Calculated properties

2H-gallium(II) sulfide | DFT (PBE) | net magnetic moment 0.00 μB per atom
ScFe2Si2 [Pbcm] | DFT (r2SCAN) | volume 13.2 Å³ per atom [experiment: volume = 13.44 Å³/atom (diffraction)]
MgB$_{2}$O$_{4}$FH [P2$_{1}$/c] | HSE06+D3 | formation energy -2.51 eV per atom
ThMn$_{2}$O$_{6}$ [P$\bar{3}$1m] | r²SCAN+U | volume 11.8 Å³ per atom
Zn$_{6}$Pt$_{2}$Pd$_{4}$Sr$_{3}$ [I4/mmm] | r²SCAN+rVV10 | formation energy -0.64 eV per atom
CoNaK$_{2}$Cl$_{6}$ [C2/m] | r²SCAN+rVV10 | density 2.65 g/cm³ | energy above competing phases 23 meV/atom | cohesive energy 3.30 eV/atom
Zr$_{3}$Te$_{4}$F$_{4}$ [P3m1] | hybrid DFT (HSE06) | calculated least direct gap 1.03 eV
Sr2CuTeO6 [I4/m] | DFT (PBEsol) | width of the frontier d band 0.65 eV | strongest hopping in the frontier d bands 0.054 eV | dimensions in which the strong hoppings join the ions 2 | spread of the frontier d orbitals' levels 0.00 eV
SrSi$_{4}$As$_{2}$ [Cmmm] | DFT (r2SCAN) | density 3.69 g/cm³ | energy above competing phases 98 meV/atom | cohesive energy 4.10 eV/atom | states at Fermi level 0.07 per eV per atom
ReUCN [Pnma] | DFT (r2SCAN) | formation energy -0.65 eV per atom
Cr$_{2}$RbNSe$_{2}$ [P4/mmm] | the learned potential PET-OMATPES, at its own relaxed structure and not DFT's | volume in a learned potential, at its own relaxed structure 20.06 Å³ per atom | formation energy in a learned potential, at its own relaxed structures -0.954 eV per atom | energy above rivals in a learned potential, at its own relaxed structures 108 meV per atom
Pd$_{4}$Ca$_{2}$GeSb [Pmn2$_{1}$] | DFT (PBEsol) | net magnetic moment 0.00 μB per atom
Zr5FeSn3 [P63/mcm] | DFT (r2SCAN) | net magnetic moment 0.13 μB per atom
Cu$_{3}$KTe$_{2}$ [C2/m] | DFT (r2SCAN) | density 5.70 g/cm³ | energy above competing phases 20 meV/atom | cohesive energy 3.24 eV/atom
Sc3OsC4 [Immm] | DFT (PBE) | formation energy -0.44 eV per atom
BeCr$_{3}$ [Pm$\bar{3}$n] | DFT (PBE) | net magnetic moment 0.00 μB per atom